Computed values

compound & symmetry & case & theory & remark & result & expt. \\
\hline
orthorhombic CsF$_5$Xe(111) surface & #62 & - & r2SCAN+rVV10 & - & γ$_{surf}$ 0.26 J m-2 & - \\
hexagonal As$_3$Pd$_4$Sb(11-22) surface & #187 & - & DFT-PBEsol & - & work function φ 4.74 eV & - \\
cubic PdSeSi & #198 & - & r2SCAN+rVV10 & - & magnetization M 0.00 μ_B/atom & - \\
monoclinic Ba$_4$Ga$_2$H$_2$Li$_2$P$_4$S$_2$Sr & #7 & - & DFT-r2SCAN & - & ΔH$_f$ -1.22 eV/atom & - \\
rhombohedral O$_3$PbPo & #161 & - & HSE06 with spin-orbit coupling & - & spin splitting at the bottom of the conduction band with the HSE06 hybrid functional 783 meV; HSE06+SOC band gap 2.69 eV; spin splitting at the top of the valence band with the HSE06 hybrid functional 0.000 meV; linear spin-splitting coefficient at the valence band maximum (HSE06) 0.05 eV Å; CBM k-linear spin-splitting strength (HSE06+SOC) 2.22 eV Å; difference between the minimum direct gap and the fundamental gap (HSE06+SOC) 0.08 eV & - \\
cubic NiS & #225 & - & DFT-r2SCAN & - & theoretical density 4.51 g/cm³; energy relative to the most stable decomposition products 80 meV per atom; cohesive energy 4.21 eV/atom; density of states at the Fermi level 0.87 per eV per atom & NiS (phase not stated): density 5500 kg/m³, cohesive energy 797 kJ/mol, or 4.13 eV per atom (heats of formation) \\
Zr3NiO & Cmcm & - & DFT-r2SCAN & - & volume per atom 16.0 Å^3/atom & - \\
monoclinic Ir$_3$O$_8$Sr$_2$ & #12 & - & DFT-HSE06 & - & computed lowest direct bandgap 1.52 eV & - \\
hexagonal NiSbTi & #186 & - & r2SCAN+rVV10 & - & current spin polarisation (positive for majority spin) 0.00 %; Fermi velocity (RMS average) 1.44 10⁵ m/s; min. plasma freq. over all directions 0.64 eV; ρλ figure of merit 57.0 10⁻¹⁶ Ω m²; ρλ figure of merit along the optimum axis 42.6 10⁻¹⁶ Ω m²; resistivity times electron mean free path along the axis where the product is largest 176.7 10⁻¹⁶ Ω m² & - \\
trigonal As$_2$In$_3$P & #156 & - & DFT-HSE06 & - & computed lowest direct bandgap 0.68 eV & As2In3P (alloy, F-43m): band gap 0.7 eV (0 K, transmission edge and photoluminescence) \\
BaPtBi & P-6m2 & - & r2SCAN+rVV10 & - & volume per atom 30.7 Å^3/atom & - \\
monoclinic Al$_2$Ba$_3$O$_8$Th & #7 & - & DFT-r2SCAN & - & theoretical density 6.28 g/cm³; energy relative to the most stable decomposition products 28 meV per atom; cohesive energy 6.34 eV/atom & - \\
vysotskite (PdS) & #84 & - & DFT-HSE06 & - & computed energy band gap 0.88 eV & optical gap 1.6 eV (at an unstated temperature) \\
La2BeGeO6 & C2 & - & DFT-r2SCAN & - & B$_0$ 132 GPa & - \\
AgTeO3 & P21/m & - & DFT-r2SCAN & - & volume per atom 13.8 Å^3/atom & - \\
monoclinic Hf$_2$O$_6$RbY & #10 & - & r2SCAN0 & - & magnetization M 0.00 μ_B/atom & - \\
Sn3TeSe2 & Pnma & temperature: 300 & r2SCAN+rVV10 & - & κ$_L$ along c at 300 K (r2SCAN-BTE) 0.93 W m⁻¹ K⁻¹ & - \\
hexagonal Al$_2$Ba$_3$Pd$_3$ & #189 & - & vdW-DF3-opt2 & - & computed energy band gap 0.00 eV & - \\
monoclinic Fe$_4$O$_5$ & #4 & gap: own, wavelength: 589, thickness: 30 & r2SCAN+U with independent particles and r2SCAN+U's gap, where absorption reaches 1 per μm & by direct transitions alone, 0.41 eV above the indirect gap & photon energy at α = 1 × 10⁴ cm⁻¹ 1.34 eV & - \\
monoclinic AlGaH$_2$Nb$_2$Ti$_4$ & #5 & - & a learned potential, harmonic, on a structure that the potential relaxed and DFT didn't & - & wavenumber of the lowest-lying q = 0 optical phonon computed with an ML potential (negative for an unstable mode) 133 1/cm; ω$_{max}$(Γ) (MLIP, no LO-TO splitting) 1647 1/cm; lowest vibrational wavenumber among modes that double the unit cell (machine-learned force field, negative when imaginary) 86 1/cm; MLIP minimum phonon frequency ω$_{min}$ (negative if imaginary, otherwise 0) 0 1/cm; highest phonon wavenumber calculated with a machine-learning force field 1647 1/cm; ⟨ω$_{ph}$⟩ (ML potential) 422 1/cm & - \\
Mn2Ni3Sb2 & Immm & - & DFT-r2SCAN & - & theoretical density 8.08 g/cm³; energy relative to the most stable decomposition products 189 meV per atom; cohesive energy 3.77 eV/atom; density of states at the Fermi level 0.50 per eV per atom & - \\
trigonal CCd$_2$HfN$_4$ & #164 & - & DFT-HSE06 & - & computed lowest direct bandgap 1.36 eV & - \\
orthorhombic PaTe$_5$ & #63 & - & r2SCAN+rVV10 & the magnetic order is undecided & magnetization M 0.00 μ_B/atom & - \\
tetragonal Ba$_2$O$_6$PbTi & #99 & - & DFT-r2SCAN & - & electron DOS mass 0.45 m_0; density of states effective mass of holes m$_{dh}$ 3.27 m_0; minimum energy separation to the next conduction band for states near the CBM 2.47 eV; electron effective mass in the lightest direction 0.39 m_0; effective electron mass m$_n$* in the direction of largest mass 0.63 m_0; abs(E$_c$↑ − E$_c$↓) 0.00 eV & - \\